DFT results

## Al2 Ga2 O8 Sn1 [C2/m]
SevenNet-0 (machine-learned potential) results
softest optical mode frequency at q = 0 (negative if unstable): 103.6 cm⁻¹

## I1 P1 W1, sheet
r²SCAN results
density of states within about 0.2 eV of the Fermi energy: 0.569 states/eV per atom

## C1 Hf2 N4 Zr3 [R-3m]
SevenNet-l3i5 (machine-learned potential) results
formation energy from the elements: -1.6 eV atom⁻¹

## CaCu5-type LaCo5 [P6/mmm]
vdW-DF2 results
V/N: 16 Å³/atom
lab value: volume = 14.96 Å³/atom (diffraction)

## O6 Si2 Sn1 [C222], +3% uniaxial strain along [010], other dimensions held
HSE06@PBE results
computed smallest direct gap: 5.012 eV

## Na4 O3 Sn1 [Cc], -1.6% biaxial strain in the (100) plane
r²SCAN results
distance from tin to the furthest atom in its first coordination sphere: 2.035 Å
strain along the (100) plane normal: 1.007 %

## trigonal Se [P3221]
PBE+D3 results
V/N: 26 Å³/atom
lab value: volume = 27.10 Å³/atom (diffraction)

## Ca1 Co10 Mn1 [P6/mmm]
rev-vdW-DF2 results
V/N: 13 Å³/atom

## HfZr2TiO8 [C222]
LDA results
remark: doubtful: it includes the strain energy of another functional's geometry
formation energy from the elements: -3.7 eV atom⁻¹

## alpha-Y
GGA-PBEsol results
remark: without LO-TO splitting
highest Γ-point phonon frequency: 154 cm⁻¹

## Bi2 K1 O6 Ta1 [P4mm]
r²SCAN results
formation energy from the elements: -1.9 eV atom⁻¹

## Cr1 N1 [P-6m2], on the lattice of MoN
GGA-PBEsol results
mean NN distance: 2.168 Å
average Cr-site bond length (6 nearest neighbors): 2.168 Å

## Mn3TeO6 [R-3], -2.25% biaxial strain in the (11-20) plane, other dimensions held
GGA-PBEsol results
remark: not the ground state
maximum local spin moment: 4.421 Bohr magnetons
ΔE vs. the undeformed cell: 12.40 meV per atom
average in-plane stress (tensile positive): -7.306 GPa

## Ge2 O8 Si1 Sn1 [P2/m]
SevenNet-0 (machine-learned potential) results
remark: without LO-TO splitting
highest Γ-point phonon frequency: 830 cm⁻¹

## rocksalt LiBr [Fm-3m]
LDA results
computed smallest direct gap: 5.095 eV
lab value: band gap = 7.6 eV (NaCl structure)

## Cd2 S1 Te2 Zn1 [P3m1]
Stillinger-Weber (force field) results
V/N: 28 Å³/atom